Crystal; Space group; Case; observed; Method; Remark; Volume per atom [A^3/atom]
YLaO₃; P3m1; -; -; PET-OMat-S (machine-learned potential); -; 15.2
TiSi₂O₆; C222; -; -; GGA-PBEsol; -; 15.9
BiLa₂MgO₆; R3̄; at 12 GPa; -; GGA-PBEsol; -; 12.8
ordered Sn₀.₅Ge₀.₅O₂; Pmn2₁; -; -; GGA-PBE; -; 11.2
ZrCdAu₆Se₆; R3; at 2 GPa; -; GGA-PBEsol; -; 21.9
InGaCr₄C₂; P6̄m2; -; -; PET-OMat-S (machine-learned potential); -; 12.0
rock-salt CdTe; Fm-3m; -; CdTe (F-43m): volume 34.01 Å³/atom (diffraction); GGA-PBEsol; doubtful; 26.8
hexagonal close-packed Y; -; -1.2% biaxial strain in the (0001) plane; unstrained Y (P63/mmc): volume 33.18 Å³/atom (diffraction); r²SCAN; -; 33.0
NbTaLi₂O₆; R3; -; -; GGA-PBE; -; 11.5
zinc blende HgO; -; -; HgO (Imm2): volume 16.13 Å³/atom (diffraction); LDA; -; 17.1
ZnCs₂Br₄; Pnma; +1.5% uniaxial strain along [010]; unstrained ZnCs2Br4 (Pnma): volume 38.24 Å³/atom (diffraction); PET-MAD-S 1.6 (machine-learned potential); -; 38.6
CuBiO2; Immm; -1.5% biaxial strain in the (010) plane; -; vdW-DF-C09; -; 16.0
SnHg3Se3Te; P4mm; -; -; rev-vdW-DF2; -; 25.8
BaSrHf2O6; Pmm2; at 3 GPa; -; PET-MAD-S 1.6 (machine-learned potential); -; 14.0
Al₃GaIn₂N₆; Cm; -; -; GGA-PBEsol; -; 12.1
RuPd₃Pt₂Si₃; Pm; -0.75% uniaxial strain along [100]; -; PET-OMat-S (machine-learned potential); -; 14.6
open-framework Si (Si24); Cmcm; -1.5% biaxial strain in the (100) plane; unstrained Si (Fd-3m): volume 20.02 Å³/atom (298 K, diffraction); r2SCAN+rVV10; -; 21.1
YTaN2F2; P-4m2; -; -; SevenNet-0 (machine-learned potential); -; 12.2
AlCr₂B₂ MAB phase; -; -; -; PET-OMat-S (machine-learned potential); -; 9.4
maldonite (BiAu₂); -; -; volume 20.87 Å³/atom (diffraction); GGA-PBEsol; -; 20.9
AlInO₃; P6₃/mmc; -; -; PET-OMat-S (machine-learned potential); -; 11.2
TiTaGe2Si2; F222; -; -; GGA-PBEsol; -; 14.9
TbYAl4; P6/mmm; -2.4% biaxial strain in the (11-20) plane; -; GGA-PBEsol; -; 19.7
Ga₃P₂N; Cc; +3% uniaxial strain along [100]; -; GGA-PBEsol; -; 17.0
GaIn₂SeS₃; P3m1; +1.5% uniaxial strain along [11-20]; -; rev-vdW-DF2; -; 25.2
KIO3; P1; -; volume 17.78 Å³/atom (diffraction); PBE+D3; -; 18.4
cotunnite (PbCl2); Pnma; +1.5% biaxial strain in the (010) plane; unstrained PbCl2 (Pnma): volume 25.91 Å³/atom (diffraction); PET-MAD-S 1.6 (machine-learned potential); -; 27.3
MoSiC₂; P4̄m2; +1% biaxial strain in the (001) plane; -; PET-OMat-S (machine-learned potential); -; 11.8
Pb₂CuZr; P4/nmm; +1.2% biaxial strain in the (001) plane; -; EAM (force field); doubtful: it relaxed to a cell whose proportions differ from the given one's by over 8%; 24.9
In₃AlAs₃Bi; R3m; -; -; GGA-PBEsol; -; 29.1
CuAu-ordered InGaSb2; P-4m2; -; -; LDA; -; 30.3
VTaCSi; R3m; +2% uniaxial strain along [0001]; -; PET-MAD-S 1.6 (machine-learned potential); -; 12.7